First-principles data

formula; space group; system; functional; result; measured
Ca3O7Zr2(1 0 0) surface; Cmc21; -; DFT-r2SCAN; surface energy per unit area 1.0 J/m²; -
AgO2Sc; P63/mmc; -; DFT-HSE06; "computed minimum vertical gap between the valence and conduction bands 4.22 eV; computed fundamental gap including spin–orbit effects 3.55 eV"; AgO2Sc (R-3m): optical gap = 3.8 eV (powder, diffuse reflectance)
CdGaSbS; R3m; (11-20) surface; HSE06, as a correction to r2SCAN+rVV10; "HSE06 ionization potential 4.98 eV; E_vac − E_C (HSE06) 4.01 eV"; -
V2WO6; P42/mnm; (211) surface; DFT-r2SCAN; surface energy per unit area 1.2 J/m²; -
LaTaON2; Fmmm; -; r2SCAN+rVV10; net magnetization 0.0 Bohr magnetons per atom; -
Ba2O24Ti11; P-1; -; DFT-HSE06; "computed fundamental gap including spin–orbit effects 4.24 eV; mass per unit volume 4.44 g/cc; E_compound − E_competing phases 54 meV per atom"; -
B2Ta3; P4/mbm; -; DFT-r2SCAN; bulk elastic modulus 273 GPa; -
B2BaGa2O7; Cmcm; -; r2SCAN+U ΔSCF, scaled to measurement; estimated energy of the first Ce³⁺ 4f–5d absorption band 4.30 eV; -